Calculated properties

LDA predicts that B1 strontium monotelluride (+0.8% biaxial strain in the (001) plane) has a volume per atom of 35.5 Å³ per atom.
Experiment gives unstrained FeI2 (CdI2 type, P-3m1) an ordered moment of 3.7 μB (for Fe). r2SCAN+rVV10 predicts that 1T-iron diiodide (-1% uniaxial strain along [11-20]) has a density of states within about 0.4 eV of the Fermi energy of 0.750 states/eV per atom, a maximum site-projected spin moment of 3.503 μB, an E_strained − E_unstrained of 0.581 meV atom⁻¹ and an axial stress under uniaxial loading (tensile positive) of -0.587 GPa.
PET-OMat-S (machine-learned potential) gives CdCoSe2 (space group R3m) an incompressibility of 50 GPa.
In the lab, PbFCl (P4/nmm) shows a band gap of 5.2 eV (single crystal, reflection spectroscopy). HSE predicts that PbFCl (space group P6_3/mmc) has a theoretical band-gap energy of 4.55 eV.
r2SCAN+D3(BJ) gives Li4In2PbSn (space group R-3m) a density of states within about 0.2 eV of the Fermi energy of 0.300 states/eV per atom.
In experiments on CoFe (Pm-3m), the volume is 11.66 Å³/atom (diffraction). GGA-PBEsol gives B2 CoFe (space group Pm-3m) a volume per atom of 11.1 Å³ per atom.
GLLB-SC predicts that LiNCO (space group R3m) has a hole conductivity effective mass (directional harmonic mean) of 1.858 m₀.
optB88-vdW gives plumbous oxide (space group Fm-3m) a structural energy difference relative to the Pbcm form of 79.57 meV atom⁻¹.
WC gives a freestanding sheet of In4Se3S (remark: doubtful) an EA of 4.48 eV.
GGA-PBEsol gives ScV2N2I (space group P-6m2) a density of states within about 0.2 eV of the Fermi energy of 0.701 states/eV per atom.
RPBE gives RbLiIBr (space group R3m) a volume per atom of 37.9 Å³ per atom.
GGA-PBEsol predicts that Hf3ZrN2 (space group Amm2) has an E_f of -1.36 eV atom⁻¹.
WC gives lanthanum yttriate (space group P3m1) an E_f of -3.71 eV atom⁻¹.
Measurements on CuBS2 (I-42d) find an optical gap of 3.61 eV (at an unstated temperature, by diffuse reflectance, on a powder). GW (G0W0 from PBEsol) gives chalcopyrite CuBS2 a theoretical lowest direct bandgap of 2.410 eV.
GGA-PBEsol gives Ag5Ti2F13 (space group C2/m) an E_f of -2.13 eV atom⁻¹.
GGA-PBEsol gives LuVMo2 (space group P2/m) a volume per atom of 16.5 Å³ per atom.
GGA-PBE predicts that Rb4CuPBr3 (space group P-6m2) (at 0.5 GPa) has a dilatation ΔV/V of -3.827 %.
AM05 gives CoPd3Si4 (space group Pm) an electronic density of states at the Fermi level N(E_F) of 0.270 states/eV per atom.
r2SCAN+D3(BJ) gives InGa4AlP6 (space group R3) (-2% biaxial strain in the (0001) plane) a volume per atom of 20.2 Å³ per atom.
PET-MAD-S 1.6 (machine-learned potential) gives WCu (space group P4/nmm) (+1.6% biaxial strain in the (100) plane, other dimensions held) an E_strained − E_unstrained of 9.762 meV atom⁻¹ and a mean biaxial stress (tension positive) of 6.646 GPa.
GGA-PBEsol gives HfTiSi2O8 (space group I-4m2) (-2.4% biaxial strain in the (001) plane) a hole conductivity effective mass (directional harmonic mean) of 1.767 m₀.
LDA predicts that Tl4AgAlH8 (space group Cmmm) has a volume per atom of 15.5 Å³ per atom.
GGA-PBE predicts that Ti7Cu3Al4 (space group P4mm) (-2% biaxial strain in the (001) plane) has a density of states within about 0.4 eV of the Fermi energy of 0.961 states/eV per atom, an E_strained − E_unstrained of 5.572 meV atom⁻¹ and a mean biaxial stress (tension positive) of -2.993 GPa.
SCAN gives Pd3Cd3Sb2 (space group Pm) (remark: doubtful: it includes the strain energy of another functional's geometry) an E_f of -0.27 eV atom⁻¹.
SevenNet-0 (machine-learned potential) gives PtCoNi2Si4 (space group Pm) (remark: doubtful: it relaxed to a cell whose proportions differ from the given one's by over 8%) a volume per atom of 12.9 Å³ per atom.
GGA-PBEsol gives WMo3 (space group P4/mmm) (+1.5% biaxial strain in the (001) plane) a volume per atom of 15.7 Å³ per atom.
r2SCAN+D4 predicts that In2GaPAs2 (space group Cm) (+2% biaxial strain in the (001) plane, other dimensions held) has an E_strained − E_unstrained of 9.488 meV atom⁻¹ and a mean biaxial stress (tension positive) of 2.877 GPa.
In the lab, AlN (F-43m) shows a smallest direct gap of 5.93 eV (film, spectroscopic ellipsometry). GGA-PBE predicts that aluminium nitride (space group Fm-3m) (+2% biaxial strain in the (111) plane, other dimensions held) has a theoretical lowest direct bandgap of 4.930 eV.
WC gives L10 NiCu (remark: doubtful: the average over energy may be far from the value at the Fermi level itself, and can even change the other way) a density of states within about 0.2 eV of the Fermi energy of 1.413 states/eV per atom.
PBE+D3(BJ) gives barium boride (space group Pm-3m) (-3.6% biaxial strain in the (110) plane, other dimensions held) an E_strained − E_unstrained of 37.35 meV atom⁻¹ and a mean biaxial stress (tension positive) of -16.41 GPa.
In experiments on InSe (layered), the smallest direct gap is 1.42 eV (optical). LAK gives InSe (space group I4/mcm) a theoretical lowest direct bandgap of 0.753 eV.
GGA-PBEsol predicts that In2AlAsSb2 (space group P3m1) (+1.6% biaxial strain in the (0001) plane) has a strain component in the direction normal to (0001) of -0.968 %.